Crystal; Symmetry; System; lab value; Functional; Remark; Result
AsP; -; Ge substituting for As in a sheet, 12.5% Ge; -; HSEsol; doubtful; calculated widest gap near the Fermi level 1.108 eV
Na3Sr3P2Sb; P31m, #157; P-site C, 1/6 substitution; -; HSEsol; doubtful; "calculated widest gap near the Fermi level 1.111 eV; calculated gap between filled and empty levels 1.111 eV"
Hf2ZrS4Se2; P-3m1, #164; neutral Zr self-interstitial, 36-atom supercell; -; M05-2X; -; "calculated widest gap near the Fermi level 0.225 eV; calculated gap between filled and empty levels 0.000 eV"
LiLuTe2; P-3m1, #164; -; -; HISS; -; "calculated widest gap near the Fermi level 2.043 eV; calculated gap between filled and empty levels 2.043 eV"
MgHfTi2O7; C2, #5; neutral Ti self-interstitial, 33-atom supercell; -; r2SCAN meta-GGA; doubtful: the cell isn't fully relaxed; "calculated widest gap near the Fermi level 3.080 eV; calculated gap between filled and empty levels 0.285 eV"
MgCd2HgSe4; I-42m, #121; Hg-site Zn, 1/5 substitution; -; LMBJ; -; "calculated widest gap near the Fermi level 1.966 eV; calculated gap between filled and empty levels 1.966 eV"
BaCaAg2As2; P-3m1, #164; -; -; r2SCAN meta-GGA; -; "calculated widest gap near the Fermi level 0.263 eV; calculated gap between filled and empty levels 0.263 eV"
Th3N4; R-3m; La substituting for Th (4-fold site), 1 in 21; undoped Th3N4 (R-3m): band gap = 1.7 eV; HSE06 hybrid DFT; -; "calculated widest gap near the Fermi level 2.325 eV; calculated gap between filled and empty levels 0.000 eV"
monoclinic barium bismuthate; C2/m, #12; Bi-site As (site 1 of 2), 12.5% As doping; -; HSE06 hybrid DFT; -; "calculated widest gap near the Fermi level 0.970 eV; calculated gap between filled and empty levels 0.970 eV"
beta-MgMoO4; C2/m; Ge substituting for O (site 2 of 5), 1 in 32; MgMoO4 (C2/m): optical gap = 4.97 eV (the energy at which the edge's Urbach tails converge, from 100 to 500 K, by optical absorption, on a single crystal); HSEsol; -; "calculated widest gap near the Fermi level 1.617 eV; calculated gap between filled and empty levels 1.175 eV; net spin moment of the cell 2 μB"
CuNbO3; P-1; Zn substituting for Cu, 1 in 6; undoped CuNbO3 (C2/m): band gap = 2.0 eV; HSE06 hybrid DFT; -; "calculated widest gap near the Fermi level 1.253 eV; calculated gap between filled and empty levels 1.253 eV; net spin moment of the cell 1 μB; largest spin moment on one atom 0.240 μB"
MgCd5ZnTe7; R3m, #160; Te-site Cl (site 5 of 7), 1/21 substitution; -; GGA-PBEsol; doubtful; calculated widest gap near the Fermi level 0.477 eV